DFT results

La7Os4C9 [C2/m] / DFT (r2SCAN) / net magnetic moment: 0.00 μB/atom
La8BiSc7O24 [P-1] / hybrid DFT (HSE06) / net magnetic moment: 0.00 μB/atom
NaCuTiS3 [Pnma] / hybrid DFT (HSE06) / calculated least direct gap: 0.93 eV
γ′-gallium(II) selenide / r²SCAN+rVV10 / volume: 24.6 Å³/atom; vs measured: GaSe (P63/mmc): volume 24.13 Å³/atom (diffraction)
scheelite-type scandium orthovanadate [I41/a] / r²SCAN+rVV10 / net magnetic moment: 0.00 μB/atom
LiAg2PS4 [I-42m] / DFT (r2SCAN) / shear modulus: 14 GPa / Young's modulus: 38 GPa
AgCuAl2S4 [I-42m] / DFT (r2SCAN) / density: 3.73 g/cm³ / energy above competing phases: 39 meV/atom / cohesive energy: 4.12 eV/atom
Li2SiO3 [Cmc21] / hybrid DFT (HSE06) / calculated band gap: 7.17 eV
MgNbN2 [P63/mmc] / DFT (r2SCAN) / volume: 10.4 Å³/atom
MnCo6Al5 [Cmmm] / DFT (r2SCAN) / density: 6.58 g/cm³ / energy above competing phases: 16 meV/atom / cohesive energy: 4.59 eV/atom / states at Fermi level: 0.37 per eV per atom
(110)-oriented rock salt zirconium monoboride surface [Fm-3m] / the study of adsorption in HSE06+D4 (starting from r²SCAN's structures) / adsorption energy of H by HSE06+D4: -1.35 eV
YZr4N4 [C2/m] / DFT (r2SCAN) / density: 6.72 g/cm³ / energy above competing phases: 38 meV/atom / cohesive energy: 6.85 eV/atom / states at Fermi level: 0.44 per eV per atom
CsAuSnS3 [C2/m] / hybrid DFT (HSE06) / calculated band gap: 2.51 eV
Hf2TlN [P63/mmc], neutral N vacancy, N-rich / DFT (r2SCAN) / formation energy: 3.96 eV
ScHf3S6 [C2/m] / r²SCAN+rVV10 / bulk modulus: 80 GPa
RbSr3Pt8 [R3m] / DFT (r2SCAN) / net magnetic moment: 0.00 μB/atom
MgPt5P [P4/mmm] / DFT (r2SCAN) / shear modulus: 82 GPa / Young's modulus: 220 GPa
Bi3PdTa12O36 [P1] / HSEsol / calculated band gap: 2.48 eV
Ti6Ga2N [P-3m1], neutral N vacancy, N-rich / DFT (r2SCAN) / formation energy: 4.45 eV
In2Se5 [Cc] / r²SCAN+rVV10 / net magnetic moment: 0.00 μB/atom
SrLaCu4 [Immm] / DFT (r2SCAN) / net magnetic moment: 0.00 μB/atom
(101)-oriented LaNi2P2 surface [I4/mmm], no spin / DFT (r2SCAN) / work function: 4.52 eV
Lu3Fe2Ge7 [Cmmm] / DFT (r2SCAN) / formation energy: -0.39 eV/atom
Mo2N [I41/amd], (105) surface / r²SCAN+rVV10 / surface energy: 2.79 J/m2